Computed values

HSE run on CsFeO₂ (P2₁3) finished: calculated energy gap = 4.88 eV
r2SCAN+U run on Co2MnO4 (P4122) finished: bulk modulus B = 182 GPa
r2SCAN+U run on Li6Ni3Fe5CrO15 (C2/c) finished: ρ_calc = 4.91 g cm⁻³, formation energy with respect to competing phases = 10 meV per atom
r²SCAN run on CrMn₄B₃ (I4/mcm) finished: bulk modulus B = 199 GPa
r²SCAN run on Y₃CuO₅ (P2₁/m), without spin polarization finished: ρ_calc = 5.33 g cm⁻³, cohesive energy per atom = 6.63 eV per atom
SCAN run on AlOCl (Pmmn) finished: ΔHf = -2.67 eV per atom [measured: formation enthalpy -2.746 eV/atom (powder, 298 K, solution calorimetry)]
r2SCAN+rVV10 run on Th₂IrTe (P6₃/mmc) finished: ΔHf = -1.26 eV per atom
r2SCAN+rVV10 run on NbVO₄F₂ (P2₁/c) finished: magnetization M = 0.00 Bohr magnetons per atom